crystal  space group  system  functional  remark  IP [eV]  experiment
InCu3O2  R-3m  (0001) surface, 6.5 Å film  DFT (PBE)  -  4.7  -
Li2PdH4  I4/mmm  (101) surface, 7.4 Å film  DFT-LDA  -  5.6  -
SbGaSe2Te  R3m  sheet, 1 layer  DFT-LDA  doubtful  4.7  -
ordered Ga0.75Al0.25As0.75Sb0.25  Cm  (010) slab, 6.1 Å thick  DFT (PBEsol)  -  5.0  -
ordered Cs0.5K0.5Br  P-3m1  (11-20) slab, 4.7 Å thick  DFT (PBEsol)  -  6.2  -
MgZn2Se3  Imm2  (010) slab, 18.3 Å thick  r2SCAN meta-GGA  -  6.3  -
quartz-type germanium(IV) oxide  -  (0001) slab, 9.5 Å thick  r²SCAN+SOC  -  8.6  -
germanium(II) telluride  -  two-dimensional structure  HSE06 hybrid DFT  -  4.4  -
Ge2SSe  Pmc21  sheet, 2 layers  HSE06@PBE  doubtful  5.0  Ge2SSe (alloy, Pnma): ionisation energy = 5.6 eV (XPS)
Lu2Si2O7  C2/m  (110) surface, 5.3 Å film  DFT (PBE)  -  6.3  -
In3PAsSb  Imm2  (100) slab, 8.9 Å thick  DFT (PBE)  -  4.7  -
ordered Mg0.75Zn0.25O  C2/m  (010) slab, 7.5 Å thick  DFT (PBEsol)  -  4.6  -
ordered Ge0.5Si0.5O2  Cmmm  (010) slab, 6.1 Å thick  PBE0@PBE  -  9.7  -
ε-gallium monoselenide  -  two-dimensional structure, 4-layer slab  r2SCAN meta-GGA  -  5.4  GaSe (P-6m2): ionisation energy = 5.4 eV (ultraviolet photoemission in ultrahigh vacuum)
Cu2Bi2Al2S3Cl8  P63/m  two-dimensional structure, 1-layer-thick film  PBE+D3(BJ)  -  6.2  -
indium(II) selenide  R3m  two-dimensional structure, 3-layer slab  HSE06@PBE  -  5.8  -